DFT results

Q: What does PBEsol give for the (100) surface plane of Ti3Cr2N5 in C2/m (4.3 Å film)?
A: The net magnetic moment μ is 0.15 Bohr magnetons per atom.

Q: What does AM05 give for a (111)-oriented slab of Co (about 8 Å thick, with Au for the outermost Co)?
A: The net magnetic moment μ is 0.82 Bohr magnetons per atom.

Task: estimate the PBEsol result for the (111) surface plane of CuRu3 in Pm-3m (8.6 Å film).
Answer: net magnetic moment μ 0.27 Bohr magnetons per atom

Q: What does RPBE give for L10 NiFe in P4/mmm?
A: The net magnetic moment μ is 1.61 Bohr magnetons per atom.
Experimentally, NiFe (alloy, Fm-3m) has a saturation moment per atom of 1.64 μB (magnetic induction).

Task: estimate the LDA result for FeCu in P4/mmm.
Answer: net magnetic moment μ 1.18 Bohr magnetons per atom
When FeCu (alloy, Fm-3m) is measured, the saturation moment per atom is 1.162 μB (0 K, saturation magnetization).

Task: estimate the PW91 result for the (110) surface plane of B2 HfCo (6.7 Å film) (remark: doubtful).
Answer: net magnetic moment μ 0.00 Bohr magnetons per atom

Task: estimate the WC result for a (111)-oriented slab of Rh (about 9 Å thick, with Co for the outermost Rh).
Answer: net magnetic moment μ 1.24 Bohr magnetons per atom

Q: What does rev-vdW-DF2 give for a freestanding sheet of MnP2GeSe6 in C2 (1 layer)?
A: The net magnetic moment μ is 0.50 Bohr magnetons per atom.

Task: estimate the PBE result for the (110) surface plane of inverse Heusler Mn2CoSi in F-43m (7.9 Å film) (remark: doubtful).
Answer: net magnetic moment μ 1.15 Bohr magnetons per atom

Q: What does r2SCAN give for CoNiB in Ima2?
A: The net magnetic moment μ is 0.50 Bohr magnetons per atom.

Task: estimate the PBE result for the (100) surface plane of Ni2Au in C2/m (13.1 Å film).
Answer: net magnetic moment μ 0.41 Bohr magnetons per atom

Q: What does PBE give for the (010) surface plane of CoPdNi2 in C2/m (3.9 Å film)?
A: The net magnetic moment μ is 0.96 Bohr magnetons per atom.

Task: estimate the PBE result for MnFe2Co in P4mm.
Answer: net magnetic moment μ 1.98 Bohr magnetons per atom

Q: What does PBE give for Fe2AsI in P-6m2?
A: The net magnetic moment μ is 1.02 Bohr magnetons per atom.

Task: estimate the PBEsol result for the (001) surface plane of B20 MnSi in P213 (6.8 Å film).
Answer: net magnetic moment μ 0.87 Bohr magnetons per atom

Task: estimate the r2SCAN+D3(BJ) result for a sheet of tolbachite (CuCl2) in C2/m (3 layers).
Answer: net magnetic moment μ 0.33 Bohr magnetons per atom

Task: estimate the AM05 result for CoCu in P4/mmm.
Answer: net magnetic moment μ 0.86 Bohr magnetons per atom

Q: What does RPBE give for a (311)-oriented slab of Al (about 11 Å thick, with Ti for the outermost Al)?
A: The net magnetic moment μ is 0.24 Bohr magnetons per atom.

Q: What does PBE give for the (100) surface plane of rutile MoO2 (9.3 Å film) (remark: doubtful: the run may have ended in a false, metastable or unconverged electronic or spin state)?
A: The net magnetic moment μ is 0.29 Bohr magnetons per atom.

Q: What does rev-vdW-DF2 give for CrTaSe4 in Pmn21?
A: The net magnetic moment μ is 0.45 Bohr magnetons per atom.

Q: What does PBEsol give for the (101) surface plane of CuAu-I-type PtMn (8.9 Å film) (remark: not the ground state)?
A: The net magnetic moment μ is 2.18 Bohr magnetons per atom.

Task: estimate the PBE result for the (0001) surface of Mn3Sn in P63/mmc (4.3 Å film).
Answer: net magnetic moment μ 2.53 Bohr magnetons per atom

Q: What does LDA give for the (110) surface plane of CsCl-type MnRh (4.2 Å film)?
A: The net magnetic moment μ is 1.87 Bohr magnetons per atom.

Task: estimate the PBE result for the (010) surface plane of Fe3Co2Ni in Cmmm (11.7 Å film).
Answer: net magnetic moment μ 2.07 Bohr magnetons per atom